Calculated properties

According to PET-OMat-S+D3(BJ) (machine-learned potential), TaMo3S5Se3 (P3m1) (+3% biaxial strain in the (0001) plane, other dimensions held) has a strain energy of 25.36 meV atom⁻¹ and an avg. in-plane stress (+ = tension) of 6.918 GPa. According to rigid-ion Morse (force field), tetragonal ordered Ge0.5Si0.5O2 (P-42_1m) (+1% uniaxial strain parallel to [001]) has a V/N of 8.9 Å^3/atom. According to HSE06 hybrid DFT, a 2D slab of ordered In0.5Ga0.5Se (+1% in-plane biaxial strain) (remark: doubtful) has a conduction band minimum below the vacuum level of 4.11 eV. According to DFT-LDA, HfTaN2 (P-6m2) (remark: doubtful) has a mean magnitude of the group velocity on the Fermi surface of 4.832 10⁵ m/s. At the r2SCAN meta-GGA level, orthorhombic ordered W0.5Mo0.5 (Ama2) (-1.2% uniaxial strain parallel to [010]) (remark: doubtful) shows a DOS within ~0.2 eV of E_F of 0.381 states/eV per atom. At the PET-OMat-S (machine-learned potential) level, rhombohedral Hf2 N5 Ta3 (R-3m) shows a B_0 of 287 GPa. At the SevenNet-0 (machine-learned potential) level, cubic perovskite BaRuO3 (Pm-3m) shows a V/N of 13.5 Å^3/atom. When BaRuO3 (R-3m) is measured, the volume is 13.78 Å³/atom (diffraction). At the PBE+U level, cubic F6 Fe1 Rb3 (Fm-3m) shows a maximum spin magnetic moment on a single atom of 4.420 μ_B.